Calculated properties

orthorhombic AgGaSSe (I212121) / hybrid DFT (HSE06) / calculated minimum direct band gap: 1.874 eV [experiment: AgGaSSe (alloy, I-42d): band gap = 2.33 eV (nanostructure, UV-vis absorption edge extrapolation)]
orthorhombic PtSiS (Pca21), at a pressure of 5 GPa / hybrid DFT (HSE06) / calculated minimum direct band gap: 2.484 eV
hexagonal InSeF (P63mc) / DFT (r2SCAN) / calculated minimum direct band gap: 0.555 eV
tetragonal MgCdSn2Sb4 (I-4) / hybrid DFT (HSE06) / calculated minimum direct band gap: 0.585 eV
MgAl2O4 spinel (Fd-3m) / hybrid DFT (HSE06) / calculated minimum direct band gap: 7.197 eV
tetragonal SrMn2Bi2 (I4/mmm), at a pressure of 0.5 GPa / DFT (r2SCAN) / calculated minimum direct band gap: 0.858 eV
orthorhombic Li2GeO3 (Cmc21) / WC / calculated minimum direct band gap: 3.866 eV [experiment: optical gap = 6.0 eV]
Cs2Cd2SnTe4 (C2/m) / hybrid DFT (HSE06) / calculated minimum direct band gap: 1.827 eV
cubic RbK2P (Fm-3m) / hybrid DFT (HSE06) / calculated minimum direct band gap: 1.654 eV
rhombohedral Mg3Ga2O6 (R3m) / GW (G0W0 from HSE06) / calculated minimum direct band gap: 5.192 eV
tetragonal Rb2Cs2OBr2 (I4/mmm) / hybrid DFT (HSE06) / calculated minimum direct band gap: 1.485 eV
orthorhombic SnClI (Pnma) / SCAN0 / calculated minimum direct band gap: 4.008 eV